Calculated properties

[HISS] Al6PAs5(100) slab (C2), film thickness 12.0 Å: ionization potential = 6.2 eV
[r²SCAN+rVV10] Cd2Cs2SPo2(010) slab (C2/m), film thickness 4.7 Å: ionization potential = 4.7 eV
[DFT-HSE06] Cd2BeMgTe4(010) slab (Cm), film thickness 8.8 Å: ionization potential = 5.9 eV
[AM05] ZnSrAsF, slab cut parallel to the (100) plane, ~8 Å thick, outermost As replaced by P: ionization potential = 3.2 eV
[DFT-HSE06] MgSr2Sb2(010) slab (Cmc2_1), film thickness 8.8 Å: ionization potential = 3.4 eV
[HSE12s] hexagonal YH3O3 (P63/m), (0001) surface, 3.5 Å film: ionization potential = 7.4 eV
[HISS+SOC] Sb2STe2, neutral S vacancy (3-fold site) in a sheet, 40-atom cell (remark: doubtful: the cells may differ in a second way, such as a distortion that only some of them made, so their differences needn't come from the stated change): ionization potential = 5.7 eV
[DFT-PBEsol] SnMnCs2Te4(001) slab (Fddd), film thickness 6.3 Å: ionization potential = 4.1 eV
[DFT (LDA)] ordered GeS0.5Se0.5 (P2_1/c), ultrathin sheet, 1-layer: ionization potential = 4.9 eV; vs experimental value: GeS0.5Se0.5 (alloy, Pnma): ionisation energy 5.6 eV (XPS)
[DFT-HSE06] Ca2CdBi2 (Cmc21), (100) surface, 9.5 Å film: ionization potential = 4.0 eV
[r²SCAN+rVV10] zinc-blende CdSe (F-43m), (110) surface, 4.3 Å film: ionization potential = 6.0 eV; vs experimental value: CdSe (phase not stated): ionisation energy 6.62 eV (single crystal, (110) face, 1x1 surface)
[r²SCAN+D4] Hg2CdSeTe2(010) slab (Cmc2_1), film thickness 3.9 Å: ionization potential = 5.4 eV
[r²SCAN+rVV10] TeP2O6F2 (P-3), ultrathin sheet, 2-layer stack: ionization potential = 7.5 eV
[DFT-HSE06] RaO (Fm-3m), (110) surface, 10.0 Å film: ionization potential = 3.0 eV
[DFT-r2SCAN] SnAg2RaS4(010) slab (I222), film thickness 7.2 Å: ionization potential = 5.9 eV
[DFT-PBEsol] Bi5SbS3Te6, sheet (remark: doubtful): ionization potential = 5.1 eV
[HLE16] CuLi3Cl4(11-20) slab (R3m), film thickness 5.7 Å: ionization potential = 7.2 eV
[HSE06+D3(BJ)] ordered Sb2SSe0.5Te1.5 (Cm), ultrathin sheet, 2-layer stack (remark: doubtful): ionization potential = 6.1 eV
[DFT-HSE06] Be2SrN2(101) slab (I4/mcm), film thickness 8.9 Å: ionization potential = 4.3 eV
[r²SCAN+rVV10] CrSbS3 (chromium antimony trisulfide) (Pnma), (001) surface, film thickness 12.5 Å: ionization potential = 5.4 eV
[HISS+SOC] Ag2Se (silver(I) selenide) (Pnma), (010) surface, film thickness 7.2 Å: ionization potential = 5.5 eV
[DFT-r2SCAN] AgBS2, slab cut parallel to the (001) plane, about 9 Å thick, orientation given in the ordered crystal's axes, with selenium in place of the outermost sulfur: ionization potential = 6.1 eV
[MS0] AcNaTe2, slab cut parallel to the (11-20) plane, parent-cubic {110} orientation, with a thickness of about 9 Å: ionization potential = 4.6 eV
[HSE06+D3] ordered Hf0.25Zr0.75Se2 (R-3m), ultrathin sheet, 1-layer: ionization potential = 6.2 eV